Computed values

We ran DFT-r2SCAN on BeZnGe2As4 in C2 and found that its average volume per atom is 21.2 Å³/atom.
We ran DFT-PBEsol on CdZn2S3 in R3m and found that its average volume per atom is 20.9 Å³/atom.
When Cu4ZnCdSi2S4Se4 in P1 is calculated with DFT-r2SCAN, the average volume per atom is 20.1 Å³/atom.
When SnSSe in P2/m is calculated with rev-vdW-DF2, the average volume per atom is 24.7 Å³/atom.
When double perovskite Ca2FeReO6 is calculated with DFT-PBEsol (remark: doubtful), the average volume per atom is 11.2 Å³/atom.
When NbTe2 in P63/mmc is calculated with r2SCAN+D3(BJ), the average volume per atom is 26.5 Å³/atom. In the lab, NbTe2 (C2/m) shows a volume of 26.20 Å³/atom (diffraction).
We ran DFT-PBEsol on Pt5Pd4 in Immm and found that its average volume per atom is 14.8 Å³/atom.
We ran DFT-r2SCAN on HfAgCu in P4/mmm and found that its average volume per atom is 16.6 Å³/atom.
We ran PET-OMAD-S (machine-learned potential) on LiMgCu12Al2 in Imm2 and found that its average volume per atom is 12.0 Å³/atom.
We ran PET-OMat-S (machine-learned potential) on Au3Cu in Pmmn and found that its average volume per atom is 16.5 Å³/atom. When Au3Cu (Pm-3m) is measured, the volume is 17.07 Å³/atom (diffraction).
When Co5PdNi6 in Cmmm is calculated with PET-OMat-S (machine-learned potential), the average volume per atom is 11.2 Å³/atom.
When CoGa2Al6 in P-62m is calculated with DFT-r2SCAN, the average volume per atom is 15.6 Å³/atom.